## Zn16MnHf15O48 [R3]
DFT (r2SCAN) results
remark: the magnetic order is undecided
largest atomic moment: 2.55 μB
magnetisation: 0.04 T
lead of parallel spins over the best other order: 0.0 meV per magnetic atom

## YPdTl [P-62m]
DFT (r2SCAN) results
net moment: 0.0 μB per atom

## Sr$_{2}$NiIrO$_{6}$ [I4/m, tetragonal]
DFT (r2SCAN) results
density: 7.19 g/cm³
energy above competing phases: -32 meV/atom
cohesive energy: 5.17 eV/atom

## Cu2HgSnSeS3 [Cm]
DFT (r2SCAN) results
energy of formation: -0.4 eV per atom

## PbTe$_{2}$ [I4/mcm, tetragonal]
r2SCAN+rVV10 results
density: 7.75 g/cm³
energy above competing phases: 50 meV/atom
cohesive energy: 2.98 eV/atom
states at Fermi level: 0.05 per eV per atom

## K$_{2}$Ga$_{4}$O$_{7}$ [C2/c, monoclinic]
r2SCAN+rVV10 results
net moment: 0.0 μB per atom

## Y$_{4}$Si$_{3}$ [I$\bar{4}$3d, cubic], (411)-oriented surface
DFT (r2SCAN) results
surface energy: 1.4 J/m²

## TaNb4Sb4 [I4/m]
DFT (r2SCAN) results
net moment: 0.0 μB per atom

## TaWB$_{2}$ [Amm2, orthorhombic], (001)-oriented surface
the study of adsorption in HSE06+D4 (starting from r2SCAN's structures) results
adsorption energy of O by HSE06+D4: -0.804 eV

## aurostibite (AuSb$_{2}$)
r2SCAN+rVV10 results
energy of formation: -0.1 eV per atom
observed: formation enthalpy = -16.2 kJ/mol (298 K, solution calorimetry in liquid Sb)

## FeGa2F9 [P-3c1]
hybrid DFT (HSE06) results
calculated band gap: 5.4 eV

## Ag$_{2}$ZnIn$_{2}$S$_{5}$ [Cm, monoclinic], Cu interstitial defect
a hydrogen-like model (on r2SCAN's band mass) results
remark: a hydrogen-like estimate
defect's donor level, below the conduction-band bottom: 0.02 eV
defect's deepest level, from the nearer band edge: 0.02 eV

## CrB-type HfAl
DFT (r2SCAN) results
volume: 19 Å³ per atom

## MoTe$_{16}$Se$_{7}$O$_{56}$ [Cm, monoclinic], (10$\bar{1}$)-oriented surface
r2SCAN+rVV10 results
surface energy: 0.7 J/m²

## Be$_{7}$HgSi$_{8}$As$_{4}$P$_{12}$ [P1, triclinic]
hybrid DFT (HSE06) results
volume: 18 Å³ per atom

## ordered In$_{0.5}$Al$_{0.5}$P [P$\bar{4}$m2, tetragonal]
DFT (r2SCAN) results
density: 3.68 g/cm³
energy above competing phases: 14 meV/atom
cohesive energy: 3.74 eV/atom

## Al$_{2}$SnO$_{4}$ [Ama2, orthorhombic]
DFT (r2SCAN) results
shear modulus: 35 GPa
Young's modulus: 90 GPa

## K$_{2}$Nb$_{3}$F$_{9}$ [P$\bar{1}$, triclinic], (100)-oriented surface
DFT (r2SCAN) results
surface energy: 0.2 J/m²

## Ta$_{3}$O$_{8}$ [Pmma, orthorhombic], (001)-oriented surface
DFT (r2SCAN) results
surface energy: 0.7 J/m²

## CeNiAl [P-62m]
DFT (r2SCAN) results
energy of formation: -0.5 eV per atom

## LiSc$_{2}$O$_{3}$ [C2/m, monoclinic]
DFT (r2SCAN) results
bulk modulus: 151 GPa

## Ca$_{5}$Pd$_{2}$Sb [I4/mcm, tetragonal], neutral Ca vacancy
DFT (r2SCAN) results
change of the net moment by a vacancy: 0.00 μB

## Pd13Te2 [P-1], (113) surface
DFT (r2SCAN) results
surface energy: 1.2 J/m²

## K3GdI6 [P21/c]
r2SCAN+U ΔSCF, scaled to measurement results
estimated energy of Ce³⁺'s lowest 4f-5d absorption: 3.19 eV